Relaxed structures from a DFT study of interstitial Pt in PbZrO3 (Pbam)

They can include metastable forms and reference structures, such as a clean host or a free molecule. Learned potentials proposed many of the starting structures, and made any amorphous part.

A periodic cell (O48Pb16PtZr16, charge +4), relaxed in r2SCAN with forces of up to 0.10 eV/Å left:
81
Lattice="-5.9157 0 8.2202 5.9157 0 8.2202 0 11.8259 0" pbc="T T T"
O -0.192 9.028 1.819
O 0.226 2.78 1.915
Zr 1.448 4.477 2.034
Zr 1.421 10.297 1.974
Zr -1.419 7.38 2.076
O 0.029 5.927 2.232
O -0.022 0.012 2.501
Pt 2.955 0.009 4.109
Pb 0.887 1.721 4.112
O -1.326 1.904 4.109
O 1.628 3.927 4.108
Pb -1.798 4.508 4.11
Pb 1.789 7.412 4.112
O -1.66 7.714 4.109
O 1.676 10.211 4.108
Pb -1.332 10.497 4.104
O 2.956 5.919 5.641
O -0.025 0.009 5.72
O -2.963 0.01 5.837
O -2.959 5.92 5.853
O 0.03 5.929 5.981
Zr -1.42 7.381 6.141
O 2.954 0.008 6.163
Zr -1.56 1.467 6.204
Zr 4.492 1.543 6.243
Zr 1.448 4.477 6.183
Zr 1.421 10.296 6.243
Zr -4.364 10.37 6.205
O 0.227 2.78 6.3
O -2.792 3.072 6.419
O -3.126 8.77 6.424
O -0.189 9.024 6.401
O 3.168 3.101 6.462
O 2.742 8.739 6.46
Pb 1.302 1.566 8.124
Pb 4.606 10.272 8.126
O -1.178 1.097 8.192
O 4.74 1.097 8.245
Pb -1.743 4.415 8.16
O -4.144 4.782 8.229
O 1.772 4.788 8.206
O -1.776 7.054 8.23
O 4.14 7.061 8.208
Pb -4.176 7.421 8.159
O -4.745 10.745 8.192
O 1.173 10.742 8.245
Pb -4.611 1.569 8.313
Pb 4.172 4.417 8.275
Pb 1.738 7.421 8.28
Pb -1.308 10.274 8.312
O 0.181 2.822 10.03
O -2.747 3.101 9.975
O 3.122 3.071 10.013
O -3.172 8.741 9.975
O 2.787 8.769 10.019
O -0.233 9.063 10.14
Zr -1.424 1.543 10.194
Zr 4.359 1.471 10.232
Zr 1.555 10.373 10.233
O -2.959 0.008 10.274
Zr 1.416 4.459 10.296
Zr -1.454 7.362 10.255
O -0.03 5.916 10.452
O 2.961 0.004 10.6
O 2.956 5.922 10.583
O 0.024 0.011 10.716
O -2.96 5.92 10.795
Pb 1.327 1.341 12.334
O -1.68 1.633 12.329
O 1.657 4.129 12.328
Pb -1.796 4.427 12.328
Pb 1.796 7.332 12.325
O -1.63 7.91 12.329
O 1.321 9.94 12.329
Pb -0.893 10.115 12.323
O 0.021 0.008 13.938
O -0.03 5.916 14.208
Zr 1.415 4.46 14.361
Zr -1.452 7.363 14.403
O -0.231 9.062 14.522
O 0.184 2.818 14.622

A periodic cell (O48Pb16PtZr16, charge +2), relaxed in r2SCAN with forces of up to 0.13 eV/Å left:
81
Lattice="-5.9157 0 8.2202 5.9157 0 8.2202 0 11.8259 0" pbc="T T T"
O 0.121 2.918 1.889
O -0.269 9.101 1.869
Zr -1.43 7.393 2.041
Zr 1.441 4.554 2.083
O 0.07 6.01 2.183
O 0.099 0.08 2.29
O -1.453 1.784 4.104
O 1.656 4.158 4.134
Pb -1.78 4.41 4.071
O -1.613 7.776 4.099
O 1.292 9.988 4.096
Pb 1.816 7.438 4.161
Pb -1.145 10.271 4.155
Pb 1.41 1.606 4.755
O -2.839 5.812 5.826
O 3.055 5.861 5.825
O 0.017 0.015 5.886
O 0.09 6.028 6.048
O 2.966 11.788 6.019
Zr -1.538 1.442 6.12
Zr -1.438 7.38 6.141
Zr -4.387 10.261 6.124
O -2.954 11.774 6.071
Zr 4.386 1.457 6.165
Zr 1.421 4.532 6.185
Zr 1.528 10.315 6.169
O -3.176 8.664 6.347
O 2.717 8.664 6.313
O -0.253 9.07 6.327
O 0.119 2.903 6.4
O -2.866 3.01 6.446
O 3.058 3.029 6.375
Pb -4.566 1.366 7.561
Pb -1.796 4.388 8.122
O -1.197 1.147 8.217
O 4.703 1.176 8.19
Pb 4.168 4.331 8.196
O -4.145 4.82 8.213
O 1.804 4.822 8.223
O -1.779 7.076 8.209
O 4.147 7.109 8.213
Pb -4.177 7.392 8.193
Pb 1.726 7.422 8.222
Pb -1.225 10.319 8.187
Pb 4.694 10.387 8.209
O -4.728 10.558 8.185
O 1.189 10.6 8.209
Pb 1.188 1.507 8.309
O 0.123 2.895 10.032
O -2.907 2.975 10.039
O 3.099 3.053 9.984
O -3.183 8.663 10.081
O 2.706 8.655 10.097
O -0.255 9.075 10.094
Zr -4.417 10.245 10.243
Pt -4.35 1.484 10.264
Zr -1.452 1.456 10.274
Zr 4.362 1.463 10.274
Zr 1.438 4.471 10.272
Zr -1.408 7.368 10.254
Zr 1.548 10.339 10.251
O 3.032 11.75 10.349
O 0.13 6.031 10.423
O -2.942 11.777 10.38
O 0.108 0.094 10.543
O -2.843 5.826 10.611
O 3.044 5.866 10.64
Pb 1.782 7.383 12.226
Pb 1.175 1.48 12.268
O -1.346 1.788 12.31
O 1.681 4.093 12.309
O -1.628 7.76 12.319
O 1.294 10.002 12.3
Pb -1.159 10.211 12.315
Pb -1.781 4.45 12.395
O 0.09 0.09 14.068
O 0.092 6.018 14.215
Zr 1.422 4.491 14.349
Zr -1.411 7.386 14.396
O 0.073 2.949 14.498
O -0.267 9.096 14.508

A periodic cell (O48Pb16PtZr16), relaxed in r2SCAN:
81
Lattice="-5.9157 0 8.2202 5.9157 0 8.2202 0 11.8259 0" pbc="T T T"
O -0.213 9.004 1.715
O 0.16 2.855 1.853
Zr 1.424 4.494 2.031
Zr -1.439 7.405 2.05
Zr 1.434 10.325 2.11
O 0.018 5.965 2.183
O -0.049 0.003 2.419
O -1.566 1.777 4.109
Pb 0.927 1.79 4.106
O 1.636 4.213 4.108
Pb -1.834 4.466 4.103
Pb 1.769 7.374 4.113
O -1.642 7.797 4.109
O 0.999 9.736 4.108
Pb -1.283 10.439 4.108
O -2.941 5.906 5.746
O -0.051 0.001 5.8
O 2.994 5.883 5.888
O 0.026 5.971 6.036
Zr 1.433 10.325 6.106
Zr -1.563 1.477 6.21
Zr 1.425 4.491 6.185
Zr -1.437 7.405 6.168
Zr -4.358 10.367 6.215
O -2.95 11.823 6.172
O 2.961 11.822 6.159
O 2.737 8.722 6.315
O 0.156 2.857 6.366
O 3.135 3.073 6.371
O -3.155 8.72 6.427
O -2.796 3.094 6.463
O -0.215 9.005 6.503
O -1.161 1.15 8.246
O 4.755 1.149 8.192
Pb 1.245 1.503 8.169
Pb 4.174 4.385 8.164
O -4.132 4.811 8.215
O 1.784 4.81 8.222
O -1.796 7.06 8.215
O 4.12 7.058 8.223
Pb 1.722 7.456 8.178
Pb 4.669 10.346 8.176
O 1.164 10.675 8.184
Pb -4.669 1.506 8.265
Pb -1.741 4.383 8.269
Pb -4.193 7.454 8.262
Pb -1.246 10.35 8.266
O -4.752 10.675 8.252
O 0.188 2.859 9.93
O 3.125 3.098 9.979
O 2.768 8.727 10.004
O -2.776 3.079 10.067
O -3.174 8.729 10.121
O -0.175 9 10.076
Zr 4.353 1.478 10.226
Zr -1.428 7.352 10.248
Zr 1.557 10.367 10.223
O -2.953 0 10.274
Zr -1.441 1.52 10.32
Zr 1.435 4.441 10.269
O 2.968 11.822 10.266
O 0.011 5.909 10.398
O -2.932 5.893 10.55
O 0.06 0.027 10.624
O 2.969 5.912 10.691
Pt -2.953 0.004 12.327
Pb 1.263 1.392 12.329
O -1.034 2.077 12.329
O 1.645 4.044 12.328
Pb -1.772 4.516 12.324
Pb 1.833 7.389 12.335
O -1.618 7.616 12.329
Pb -0.929 10.035 12.332
O 1.546 10.073 12.328
O 0.06 0.026 14.03
Zr -1.442 1.519 14.338
O 0.02 5.916 14.258
Zr 1.437 4.44 14.386
Zr -1.427 7.349 14.41
O -0.177 9.001 14.58
O 0.185 2.86 14.728

A periodic cell (O48Pb16PtZr16, charge -2), relaxed in r2SCAN with forces of up to 0.18 eV/Å left:
81
Lattice="-5.9157 0 8.2202 5.9157 0 8.2202 0 11.8259 0" pbc="T T T"
O -0.379 3.338 1.822
O -0.077 8.879 1.759
Pt 1.287 1.477 1.958
Zr -1.391 7.383 2.017
O -0.334 11.514 2.183
O 0.062 5.972 2.323
Pb -1.277 4.391 3.8
Pb 1.673 7.304 3.906
O -1.27 1.766 4.106
O 1.289 4.109 4.123
O -1.685 7.737 4.089
O 1.304 10.133 4.092
Pb -1.168 10.394 4.133
Pb 1.435 1.593 4.62
O -3.073 5.997 5.84
O 2.819 6.023 5.926
O -0.066 11.766 5.919
O -0.113 5.85 6.036
O 2.937 11.795 6.011
Zr -1.509 1.486 6.096
O -2.955 11.802 6.051
Zr 4.365 1.442 6.156
Zr 1.46 4.511 6.169
Zr -1.424 7.395 6.152
Zr 1.525 10.311 6.182
O -2.931 3.001 6.345
O 3.004 3.042 6.315
O -0.079 8.894 6.332
O -3.082 8.765 6.399
O 0.043 2.882 6.51
O 2.866 8.811 6.512
Pb -4.468 1.415 7.536
Pb 4.468 4.338 7.979
Pb -1.613 4.473 8.115
Pb 1.806 7.428 8.15
O -1.327 1.145 8.239
O 4.421 1.282 8.224
O -4.178 4.718 8.237
O 1.591 4.686 8.238
O -1.766 7.039 8.218
O 4.142 7.043 8.237
Pb -4.247 7.483 8.194
Pb -1.299 10.415 8.243
O -4.614 10.557 8.203
O 1.177 10.65 8.227
Pb 1.128 1.575 8.3
Pb 4.784 10.347 8.265
O 2.807 8.765 10.03
O 0.132 2.749 10.117
O -3.226 8.629 10.101
O -0.235 9.033 10.123
Zr 4.356 1.479 10.237
O -2.387 3.485 10.16
Zr -4.358 4.296 10.231
Zr -1.741 1.45 10.271
Zr 1.469 4.46 10.254
Zr -1.479 7.399 10.258
Zr -4.36 10.428 10.264
Zr 1.528 10.355 10.252
O -2.46 11.244 10.328
O 2.842 2.896 10.361
O -0.157 5.808 10.396
O 2.842 0.065 10.526
O 0.03 0.058 10.607
O 2.926 5.896 10.611
O -3.034 5.947 10.72
Pb 1.274 1.557 11.93
Pb -1.437 4.46 12.105
Pb -1.207 10.358 12.15
O -1.514 1.721 12.302
O 1.182 4.238 12.335
Pb 1.856 7.34 12.28
O -1.596 7.709 12.335
O 1.347 10 12.311
O -0.009 0.011 14.255
Zr 1.464 4.508 14.323
Zr 1.514 10.287 14.323
O -0.111 5.858 14.442
Zr -1.448 7.407 14.355
O -0.027 2.985 14.702
O -0.079 8.895 14.677

A periodic cell (O48Pb16PtZr16, charge -4), relaxed in r2SCAN with forces of up to 0.30 eV/Å left:
81
Lattice="-5.9157 0 8.2202 5.9157 0 8.2202 0 11.8259 0" pbc="T T T"
O 0.014 0.012 1.718
O 0.189 2.844 1.901
Zr 1.441 4.465 2.02
O -0.259 9.021 2.001
O 0.003 5.929 2.265
O -0.936 1.451 4.112
Pb 1.427 1.669 4.147
O 1.62 4.058 4.106
Pb -1.748 4.54 4.139
Pb 1.775 7.319 4.091
O -1.667 7.748 4.104
Pb -1.382 10.126 4.103
O 1.03 10.394 4.111
O -2.937 5.888 5.737
O 2.92 5.922 5.751
O -0.031 5.901 5.928
Zr -1.513 1.441 6.125
Zr 1.515 10.364 6.139
O -2.977 11.814 6.133
O -2.764 3.126 6.2
Zr 1.439 4.482 6.201
Zr -1.471 7.366 6.19
O 2.722 8.68 6.218
O -0.244 9.01 6.208
O 2.962 11.821 6.168
O 0.219 2.823 6.284
O 3.176 3.156 6.305
O -3.215 8.663 6.319
O 0.008 0.006 6.507
Pb 1.255 1.454 8.154
O -1.518 1.676 8.195
O 4.375 1.663 8.247
Pb 4.23 4.076 8.198
O -4.132 4.645 8.226
O 1.76 4.649 8.212
O -1.758 7.206 8.212
O 4.137 7.211 8.222
Pb -4.244 7.728 8.178
Pb 1.694 7.716 8.236
O -4.519 10.103 8.224
O 1.379 10.082 8.22
Pb -1.179 10.393 8.168
Pb -4.669 1.447 8.289
Pb -1.694 4.07 8.255
Pb 4.745 10.392 8.274
O 0.027 0.025 9.575
O 0.155 2.898 10.026
O -2.739 3.142 10.133
O 2.67 8.645 10.121
O 3.147 3.131 10.212
Zr -1.448 7.328 10.249
Zr 4.449 7.356 10.244
O -3.235 8.635 10.195
O -0.283 9.032 10.198
Zr -1.395 1.432 10.343
Zr 4.396 1.448 10.324
Zr 1.432 4.485 10.25
O 0.027 5.951 10.304
Zr -4.391 10.363 10.304
O -2.91 11.789 10.264
O 2.935 11.803 10.302
Zr 1.392 10.397 10.402
O -2.975 5.908 10.692
O 2.992 5.884 10.702
Pb 1.951 1.784 12.319
O -1.951 1.91 12.33
O 1.478 4.133 12.332
Pb -1.8 4.33 12.333
Pb 1.767 7.467 12.314
O -1.548 7.625 12.328
O 1.986 9.841 12.324
Pb -1.812 10.068 12.281
Pt -0.049 0.137 12.39
Zr -1.42 1.447 14.336
Zr 1.4 10.392 14.254
Zr 1.418 4.485 14.415
O -0.005 5.922 14.357
Zr -1.444 7.341 14.397
O -0.222 8.985 14.504
O 0.146 2.9 14.671
O 0.018 0.021 15.072

A periodic cell (O48Pb16PtZr16, charge -3, atomic moments summing to 0.6 μB), relaxed in r2SCAN with forces of up to 0.18 eV/Å left:
81
Lattice="-5.9157 0 8.2202 5.9157 0 8.2202 0 11.8259 0" pbc="T T T"
O -0.006 -0.001 1.703
O 0.221 2.809 1.966
Zr 1.438 4.464 2.021
Zr -1.46 7.36 2.028
O -0.243 9.017 2.051
O -0.009 5.911 2.257
O -1.092 1.435 4.114
Pb 1.36 1.695 4.119
O 1.644 4.086 4.105
Pb -1.738 4.538 4.124
Pb 1.769 7.305 4.102
O -1.691 7.738 4.101
Pb -1.339 10.112 4.102
O 1.181 10.427 4.106
O -2.925 5.882 5.77
O 2.902 5.944 5.802
O -0.025 5.904 5.926
O -2.785 3.085 6.147
O -0.236 9.014 6.139
O -2.984 0.001 6.186
Zr -1.5 1.433 6.163
O 0.227 2.806 6.222
Zr 1.433 4.481 6.196
Zr -1.459 7.361 6.179
O 2.751 8.724 6.199
Zr 1.509 10.376 6.158
O 2.928 0.025 6.26
O 3.188 3.192 6.297
O -3.216 8.656 6.312
O -0.01 11.816 6.519
Pb -4.677 1.472 8.217
Pb 1.252 1.456 8.191
O -1.479 1.727 8.216
O 4.393 1.719 8.245
Pb 4.206 4.119 8.208
O -4.123 4.583 8.224
O 1.753 4.587 8.217
O 4.162 7.247 8.219
O -1.73 7.261 8.211
Pb -4.207 7.71 8.192
Pb 1.726 7.694 8.219
O 1.326 10.028 8.232
O -4.567 10.061 8.203
Pb -1.177 10.372 8.185
Pb 4.756 10.36 8.221
Pb -1.715 4.09 8.261
O 0.017 0.009 9.57
O 0.208 2.838 10.145
O 2.675 8.651 10.107
O -2.703 3.165 10.153
Zr -1.449 7.311 10.249
O -3.204 8.684 10.218
O -2.912 11.789 10.211
O 2.898 0.015 10.255
Zr -1.406 1.415 10.35
Zr 4.407 1.435 10.29
O 3.171 3.136 10.264
Zr 1.434 4.492 10.258
O 0.016 5.936 10.266
O -0.294 9.05 10.327
Zr -4.404 10.383 10.273
Zr 1.411 10.395 10.386
O -2.993 5.927 10.637
O 2.99 5.887 10.672
Pb 1.886 1.835 12.289
O -1.98 1.889 12.332
O 1.473 4.185 12.336
Pb -1.804 4.3 12.314
Pb 1.778 7.485 12.319
O -1.585 7.554 12.327
O 2.02 9.869 12.314
Pb -1.735 9.97 12.26
Pt -0.084 0.147 12.49
Zr 1.436 10.384 14.256
Zr -1.483 1.471 14.361
Zr 1.42 4.49 14.407
O 0.005 5.927 14.397
Zr -1.439 7.326 14.394
O -0.234 9.005 14.392
O 0.159 2.88 14.618
O 0.001 0.021 15.046

A periodic cell (O48Pb16PtZr16, charge +1, atomic moments summing to 0.9 μB), relaxed in r2SCAN:
81
Lattice="-5.9157 0 8.2202 5.9157 0 8.2202 0 11.8259 0" pbc="T T T"
O -0.214 9 1.712
O 0.207 2.81 1.896
Zr 1.441 4.487 2.034
Zr -1.438 7.396 2.053
Zr 1.428 10.311 2.087
O 0.011 5.941 2.187
O -0.048 11.814 2.428
O -1.407 1.827 4.109
Pb 0.925 1.773 4.108
O 1.612 4.115 4.108
Pb -1.818 4.483 4.103
Pb 1.741 7.367 4.112
O -1.624 7.771 4.109
O 1.052 9.769 4.108
Pb -1.257 10.428 4.109
O -2.947 5.909 5.767
O 2.974 5.904 5.815
O -0.048 11.813 5.792
O 0.019 5.948 6.03
Zr 1.428 10.311 6.13
O -2.951 11.824 6.083
O 2.962 0.001 6.161
Zr -1.555 1.466 6.214
Zr 1.441 4.487 6.182
Zr -1.437 7.396 6.165
Zr -4.366 10.376 6.216
O 0.203 2.814 6.323
O -2.785 3.088 6.437
O 3.16 3.093 6.385
O -3.16 8.729 6.411
O 2.729 8.722 6.353
O -0.216 9.002 6.505
O -1.16 1.149 8.232
O 4.757 1.149 8.206
Pb 1.259 1.514 8.162
Pb -1.734 4.386 8.236
Pb 4.182 4.387 8.199
O -4.122 4.805 8.222
O 1.794 4.805 8.214
O -1.803 7.056 8.222
O 4.114 7.056 8.215
Pb -4.194 7.449 8.237
Pb 1.722 7.45 8.203
Pb 4.652 10.335 8.167
O -4.758 10.675 8.234
O 1.158 10.674 8.202
Pb -4.654 1.516 8.272
Pb -1.262 10.337 8.273
O 0.194 2.859 9.92
O 3.136 3.093 10.004
O 2.761 8.734 10.023
O -2.753 3.097 10.052
O -3.183 8.726 10.083
O -0.22 9.04 10.124
Zr 4.362 1.466 10.222
Zr 1.551 10.376 10.222
O -2.954 0.003 10.276
Zr -1.432 1.533 10.301
Zr 1.434 4.449 10.273
Zr -1.445 7.355 10.251
O -0.002 5.915 10.405
O 2.966 11.823 10.354
O 0.061 0.043 10.636
O -2.947 5.908 10.622
O 2.964 5.913 10.67
Pt -2.953 0.006 12.329
Pb 1.247 1.405 12.328
O -1.07 2.063 12.329
O 1.622 4.068 12.328
Pb -1.744 4.496 12.325
Pb 1.817 7.372 12.334
O -1.605 7.72 12.329
O 1.396 10.017 12.328
Pb -0.931 10.05 12.329
O 0.06 0.043 14.017
O 0.006 5.921 14.252
Zr -1.432 1.533 14.356
Zr 1.435 4.448 14.383
Zr -1.444 7.354 14.407
O -0.224 9.044 14.532
O 0.192 2.86 14.737

A periodic cell (O48Pb16PtZr16, charge +3, atomic moments summing to 0.9 μB), relaxed in r2SCAN with forces of up to 0.14 eV/Å left:
81
Lattice="-5.9157 0 8.2202 5.9157 0 8.2202 0 11.8259 0" pbc="T T T"
O 0.128 2.917 1.889
O -0.284 9.114 1.871
Zr -1.434 7.393 2.04
Zr 1.444 4.564 2.083
O 0.066 6.01 2.183
O 0.105 0.093 2.288
O -1.476 1.782 4.112
O 1.66 4.144 4.124
Pb -1.768 4.424 4.053
O -1.617 7.77 4.1
O 1.276 9.977 4.088
Pb -1.151 10.254 4.141
Pb 1.815 7.446 4.158
Pb 1.343 1.606 4.732
O 0.027 0.042 5.836
O 3.053 5.865 5.817
O -2.814 5.778 5.851
O 2.889 0.041 5.96
O 0.097 6.032 6.037
Zr -1.562 1.442 6.139
Zr -1.434 7.38 6.141
Zr -4.394 10.243 6.134
Zr 4.363 1.462 6.15
Zr 1.433 4.545 6.173
Zr 1.518 10.309 6.16
O -2.99 11.8 6.162
O 0.164 2.854 6.324
O 3.054 3.026 6.329
O 2.727 8.682 6.306
O -0.258 9.088 6.32
O -3.17 8.662 6.352
O -2.912 2.958 6.513
Pb -4.628 1.338 7.571
Pb -1.809 4.413 8.134
O -1.153 1.145 8.214
O 4.695 1.168 8.186
Pb 4.171 4.345 8.2
O -4.131 4.841 8.223
O 1.802 4.806 8.216
O -1.773 7.071 8.21
O 4.14 7.104 8.212
Pb -4.179 7.388 8.196
Pb 1.727 7.419 8.217
Pb -1.233 10.323 8.2
Pb 4.684 10.38 8.22
O -4.747 10.568 8.195
O 1.189 10.614 8.199
Pb 1.218 1.488 8.312
O 0.141 2.886 10.047
O -2.9 2.969 10.037
O 3.113 3.065 9.993
O 2.696 8.647 10.103
O -3.178 8.665 10.084
O -0.257 9.082 10.112
Pt -4.345 1.488 10.249
Zr -4.416 10.239 10.243
Zr 1.549 10.342 10.247
Zr -1.425 1.457 10.27
Zr 4.352 1.465 10.278
Zr 1.443 4.469 10.272
Zr -1.403 7.362 10.251
O 3.033 11.748 10.337
O 0.141 6.035 10.422
O -2.943 11.789 10.364
O 0.111 0.085 10.536
O -2.83 5.818 10.612
O 3.044 5.866 10.643
Pb 1.777 7.388 12.211
Pb 1.191 1.49 12.26
O -1.304 1.784 12.313
O 1.68 4.085 12.32
O -1.617 7.763 12.318
O 1.297 10.025 12.308
Pb -1.153 10.179 12.279
Pb -1.777 4.454 12.384
O 0.129 0.132 14.14
O 0.084 6 14.227
Zr 1.432 4.494 14.354
Zr -1.407 7.385 14.395
O -0.261 9.095 14.511
O 0.11 2.91 14.566

A periodic cell (O48Pb16PtZr16, charge +5, atomic moments summing to 0.9 μB), relaxed in r2SCAN with forces of up to 0.14 eV/Å left:
81
Lattice="-5.9157 0 8.2202 5.9157 0 8.2202 0 11.8259 0" pbc="T T T"
O -0.209 9.062 1.844
O 0.219 2.787 1.93
Zr 1.456 4.479 2.03
Zr -1.414 7.384 2.079
O 0.046 5.938 2.249
O 0.016 0.068 2.548
Pt 2.957 0.007 4.109
Pb 0.83 1.714 4.107
O -1.366 1.916 4.108
O 1.635 3.839 4.109
Pb -1.794 4.521 4.11
Pb 1.761 7.422 4.112
O -1.667 7.716 4.108
O 1.692 10.2 4.108
Pb -1.332 10.486 4.106
O 2.957 5.919 5.615
O 0.019 0.07 5.668
O -2.959 0.006 5.861
O -2.958 5.919 5.863
O 0.047 5.941 5.964
Zr -1.415 7.386 6.139
O 2.956 0.007 6.161
Zr -1.576 1.486 6.216
Zr 4.476 1.552 6.242
Zr 1.455 4.48 6.186
Zr 1.435 10.29 6.242
Zr -4.344 10.353 6.217
O 0.213 2.793 6.289
O -2.801 3.075 6.433
O -3.123 8.762 6.437
O -0.212 9.065 6.371
O 3.174 3.106 6.478
O 2.733 8.733 6.475
Pb 1.304 1.565 8.107
Pb -1.736 4.428 8.149
Pb 4.605 10.276 8.111
O -1.165 1.089 8.194
O 4.752 1.088 8.243
O -4.151 4.786 8.232
O 1.764 4.789 8.204
O -1.767 7.052 8.232
O 4.146 7.055 8.205
Pb -4.181 7.409 8.153
O -4.756 10.753 8.193
O 1.161 10.751 8.243
Pb -4.609 1.565 8.327
Pb 4.178 4.43 8.284
Pb 1.732 7.41 8.289
Pb -1.31 10.276 8.33
O -2.738 3.108 9.963
O 3.118 3.079 10
O -3.178 8.736 9.958
O 2.796 8.766 10.004
O 0.205 2.779 10.061
Zr 4.339 1.487 10.22
Zr -1.439 1.551 10.195
O -0.22 9.05 10.151
Zr -4.48 10.289 10.195
Zr 1.572 10.354 10.221
O -2.958 0.007 10.276
Zr 1.411 4.456 10.298
Zr -1.46 7.361 10.251
O -0.049 5.902 10.472
O 2.956 0.008 10.575
O 2.954 5.923 10.573
O -2.96 5.921 10.822
O -0.021 11.773 10.769
Pb 1.329 1.353 12.332
O -1.696 1.642 12.33
O 1.663 4.126 12.328
Pb -1.765 4.419 12.327
Pb 1.79 7.32 12.327
O -1.639 8 12.329
O 1.362 9.926 12.329
Pb -0.834 10.127 12.329
O -0.019 11.776 13.888
O -0.049 5.904 14.189
Zr 1.41 4.457 14.358
Zr -1.46 7.362 14.407
O -0.225 9.056 14.506
O 0.204 2.78 14.595

A periodic cell (O48Pb16PtZr16, charge +4), relaxed in r2SCAN with forces of up to 0.13 eV/Å left:
81
Lattice="-5.9157 0 8.2202 5.9157 0 8.2202 0 11.8259 0" pbc="T T T"
O -0.123 8.944 1.684
O 0.258 2.743 1.93
Zr -1.425 7.39 2.032
Zr 1.45 4.527 2.129
Zr 1.423 10.259 2.14
O -0.098 5.831 2.21
O -0.034 11.771 2.408
Pb 1.203 1.485 3.899
Pb -1.762 4.419 3.903
O -1.321 1.84 4.07
O 1.604 4.076 4.127
O -1.606 7.752 4.089
O 1.318 9.99 4.146
Pb 1.754 7.417 4.323
Pb -1.206 10.346 4.315
O 0.035 0.06 5.804
O 2.954 5.917 5.8
O -2.955 5.908 6.011
O 0.097 6.003 6.002
Zr -1.425 1.57 6.077
Zr -1.457 7.304 6.086
O -2.96 0.001 6.157
Zr 4.378 1.44 6.189
Zr 1.423 4.442 6.183
Zr 1.539 10.394 6.186
O 2.956 0.005 6.264
O 3.186 3.131 6.341
O 2.735 8.704 6.337
O -0.264 9.088 6.284
O -2.811 3.042 6.421
O -3.103 8.786 6.429
O 0.12 2.887 6.535
Pt -2.955 -0.001 8.217
O -1.32 1.204 8.218
O 4.857 1.268 8.22
Pb 1.246 1.427 8.224
Pb -4.72 2.05 8.224
Pb -1.767 4.266 8.217
O -4.399 4.387 8.217
Pb 4.2 4.469 8.222
O 1.811 4.805 8.218
O 4.099 7.027 8.218
O -1.515 7.445 8.218
Pb 1.71 7.362 8.214
Pb -4.159 7.566 8.22
Pb -1.194 9.778 8.212
Pb 4.672 10.42 8.212
O -4.593 10.621 8.217
O 1.06 10.554 8.215
O 0.108 2.9 9.893
O -2.819 3.039 10.008
O -3.109 8.782 10.013
O 3.168 3.117 10.091
O 2.719 8.69 10.103
Zr 4.374 1.439 10.25
O -0.273 9.098 10.151
Zr 1.536 10.394 10.246
O 2.968 11.815 10.171
O -2.955 -0.001 10.277
Zr 1.424 4.441 10.253
Zr -1.456 7.305 10.347
Zr -1.425 1.574 10.361
O -2.955 5.911 10.423
O 0.111 6.017 10.437
O 0.045 0.071 10.621
O 2.963 5.907 10.637
Pb 1.749 7.415 12.1
Pb -1.209 10.348 12.113
O 1.607 4.073 12.31
O -1.608 7.756 12.347
O 1.314 9.993 12.287
O -1.317 1.836 12.368
Pb 1.208 1.484 12.546
Pb -1.758 4.42 12.55
O -0.042 11.76 14.037
O -0.11 5.818 14.222
Zr 1.45 4.526 14.309
Zr 1.424 10.255 14.293
Zr -1.427 7.392 14.405
O 0.27 2.734 14.508
O -0.111 8.931 14.758

A periodic cell (O48Pb16PtZr16, charge -2), relaxed in r2SCAN with forces of up to 0.10 eV/Å left:
81
Lattice="-5.9157 0 8.2202 5.9157 0 8.2202 0 11.8259 0" pbc="T T T"
O -0.023 8.842 1.649
O -0.396 3.408 2.007
Zr -1.347 1.452 2.076
Pt 1.488 1.795 2.068
Zr 1.449 4.492 2.059
Zr -1.392 7.381 2.066
Zr 1.495 10.469 2.077
O -0.481 11.354 2.246
O 0.134 6.069 2.345
Pb -1.643 4.364 4.018
Pb 1.76 7.395 4.031
O -1.592 1.757 4.104
O 1.698 4.173 4.136
O -1.646 7.767 4.097
O 1.332 10.145 4.106
Pb -1.254 10.367 4.288
Pb 1.484 1.565 4.737
O -2.931 5.923 5.817
O -0.034 0.006 5.874
O 2.943 5.97 5.889
O 0.025 5.973 5.985
O -2.92 11.768 6.079
O 2.96 11.81 6.058
Zr -1.5 1.489 6.177
Zr 4.434 1.465 6.172
O 0.027 2.959 6.25
Zr 1.442 4.52 6.186
Zr -1.414 7.396 6.191
Zr 1.526 10.319 6.209
O -0.148 8.996 6.295
O 2.981 2.975 6.428
O -3.138 8.722 6.361
O -2.881 3.035 6.485
O 2.811 8.765 6.455
Pb -4.501 1.371 7.669
O 4.663 1.274 8.218
Pb -1.722 4.424 8.154
O -4.175 4.786 8.238
O 1.647 4.792 8.239
O 4.18 7.043 8.229
O -1.692 7.1 8.24
Pb 1.831 7.418 8.184
O 1.161 10.635 8.234
O -4.645 10.691 8.216
O -1.351 1.174 8.254
Pb 4.198 4.245 8.282
Pb -4.275 7.548 8.308
Pb -1.31 10.414 8.312
Pb 4.695 10.306 8.377
Pb 1.485 1.513 8.536
O 2.953 2.94 9.884
O 2.886 8.83 9.982
O -2.486 3.416 10.126
O -3.206 8.709 10.073
O -0.209 9.069 10.148
O 0.191 2.761 10.181
O 2.773 0.185 10.286
Zr -1.644 1.43 10.287
Zr 1.418 4.457 10.294
Zr -1.434 7.408 10.282
Zr 1.541 10.351 10.274
O -2.513 11.301 10.369
O -0.04 5.892 10.473
O 3.023 5.842 10.588
O 0.03 0.054 10.65
O -2.976 6.003 10.688
Pb 1.304 1.473 12.116
Pb -1.752 4.407 12.217
Pb -1.247 10.364 12.196
O -1.53 1.784 12.333
O 1.684 4.09 12.33
O -1.621 7.786 12.346
O 1.44 10.021 12.314
Pb 1.832 7.345 12.438
O 0.037 0.048 14.057
O 0.095 6.021 14.159
Zr 1.43 4.485 14.366
Zr -1.406 7.385 14.375
Zr 1.489 10.307 14.354
O 0.016 3.008 14.554
O -0.108 8.955 14.683
